Calculated properties

crystal & symmetry & system & method & remark & result & experimental value \\
\hline
Ba3ZrTi2O9 & P4mm & -1.2% uniaxial strain along [100] & GGA-PBEsol & - & volume 13.2 Å³/atom & - \\
cubic perovskite SrTiO$_{3}$ & - & -1% (001) biaxial strain & HSE & - & computed E$_{g}$ (direct) 3.569 eV & unstrained SrTiO3 (cubic perovskite, Pm-3m): smallest direct gap = 3.77 eV (single crystal, 300 K, spectroscopic ellipsometry) \\
orthorhombic barium lead oxide (BaPbO$_{3}$) & Imma & initial symmetry C2/m & AM05 & - & computed energy gap 0.25 eV & - \\
rhombohedral scandium yttrium oxide (ScYO$_{3}$) & R3c & under uniaxial strain of -2.25% in the [0001] direction & r²SCAN & - & volume 12.7 Å³/atom & - \\
hexagonal LaCl$_{3}$ & - & - & revPBE+D3 & - & volume 26.5 Å³/atom & - \\
hexagonal indium gallium nitride (InGa$_{2}$N$_{3}$) & P6$_{3}$mc & - & r²SCAN & - & elastic-constant Debye temperature T$_{D}$ 516.2 K & - \\
tetragonal calcium lead manganese oxide (Ca$_{2}$PbMnO$_{6}$) & I4/m & - & GGA-PBEsol & - & ρ$_{calc}$ 6.079 g/cc; average nearest-neighbor distance 2.021 Å; lattice parameter a 5.445 Å; c-axis lattice parameter 8.076 Å; mean Mn-site bond distance (CN = 6) 1.890 Å & - \\
tetragonal MnNiAg$_{2}$ intermetallic & P4/mmm & with the lattice vectors of MnNiZn$_{2}$ & LDA & - & density of states within about 0.2 eV of the Fermi energy 0.816 states/eV per atom; average Fermi velocity 3.533 10⁵ m/s; largest atomic spin magnetic moment 2.604 Bohr magnetons & - \\
Fe4InAlB4 & Cmmm & - & WC & not the ground state & magnetic moment 0.52 Bohr magnetons per atom & - \\
monoclinic Mn$_{2}$Ge$_{2}$O$_{7}$ & C2/m & - & PBE+U & - & computed E$_{CBM}$ − E$_{VBM}$ over the mesh k-points only (may exceed the true E$_{g}$, taken as 0 if below 0.1 eV) 0.73 eV & - \\
monoclinic indium gallium aluminum arsenide (In$_{2}$GaAlAs$_{4}$) & Pm & +3% (100) biaxial strain & LAK & - & computed E$_{g}$ (direct) 0.508 eV & - \\
monoclinic scandium yttrium aluminum nitride (ScYAl$_{2}$N$_{4}$) & P2/m & - & GGA-PBEsol & doubtful & mean high-frequency relative permittivity 8.260 & - \\
rhombohedral Au$_{2}$CuSn$_{3}$ intermetallic & R-3c & at 1.5 GPa & GGA-PBEsol & - & lattice parameter a 7.391 Å; c-axis lattice parameter 15.91 Å; ρ$_{calc}$ 10.77 g/cc; average nearest-neighbor distance 2.672 Å; smallest first-neighbour distance of copper 2.589 Å; distance from copper to the furthest atom in its first coordination sphere 2.785 Å & - \\
trigonal titanium oxide (TiO$_{2}$) & P3$_{2}$21 & -0.75% (0001) biaxial strain & LDA & - & volume 15.0 Å³/atom & unstrained TiO2 (P42/mnm): volume = 10.41 Å³/atom (diffraction) \\
zinc-blende ZnS & - & +0.5% (111) biaxial strain & HSE06@PBE & - & computed E$_{g}$ (direct) 3.345 eV & unstrained ZnS (cubic, F-43m): band gap = 3.8 eV (single crystal) \\
hexagonal ordered PdTe$_{0.5}$Se$_{0.5}$ & P-6m2 & at 1 GPa & PET-MAD-S 1.6 (machine-learned potential) & - & volume 24.1 Å³/atom & - \\
monoclinic niobium platinum selenide (NbPtSe$_{4}$) & P2/m & at 6 GPa & PBE+D3(BJ) & - & volume 19.3 Å³/atom & - \\
ZrAu2 & I4/mmm & - & GGA-PBEsol & without LO-TO splitting & maximum zone-center phonon frequency (no LO-TO splitting) 191 cm^-1 & - \\
monoclinic ordered PbS$_{0.5}$Te$_{0.5}$ & C2/m & under uniaxial strain of +1.5% in the [001] direction & GGA-PBEsol & - & hole conductivity effective mass (directional harmonic mean) 0.122 m_e; E$_{strained}$ − E$_{unstrained}$ 1.094 meV atom⁻¹; longitudinal stress in uniaxial tension (+) or compression (−) 0.813 GPa & - \\
Pb5S3Te2 & R-3m & -0.8% biaxial strain in the (0001) plane & GGA-PBEsol & - & out-of-plane strain normal to (0001) 0.884 % & - \\
monoclinic Sn$_{3}$S$_{2}$Se$_{4}$ & C2/m & +1.5% (100) biaxial strain & r2SCAN+rVV10 & - & computed energy gap 0.76 eV & - \\
orthorhombic scandium lead niobium oxide (ScPb$_{2}$NbO$_{6}$) & Pmm2 & under uniaxial strain of +1.6% in the [010] direction, other dimensions fixed & TPSS & - & E$_{strained}$ − E$_{unstrained}$ 2.009 meV atom⁻¹; longitudinal stress in uniaxial tension (+) or compression (−) 3.445 GPa & - \\
tetragonal niobium arsenide (NbAs) & I4$_{1}$md & +2% (001) biaxial strain & GGA-PBE & without LO-TO splitting & maximum zone-center phonon frequency (no LO-TO splitting) 247 cm^-1 & unstrained NbAs (non-centrosymmetric body-centred tetragonal (NbAs type), I41md): highest zone-centre phonon = 268.2 cm⁻¹ (single crystal, 300 K, polarized micro-Raman) \\
orthorhombic NiPb$_{2}$ intermetallic & Pnnm & with the lattice vectors of NiSb$_{2}$ & GGA-PBE & - & density of states within about 0.2 eV of the Fermi energy 0.540 states/eV per atom; intraband plasma frequency ω$_{p}$ (isotropic average) 6.002 eV; (ρλ)_avg over directions 10.15 10⁻¹⁶ Ω m² & - \\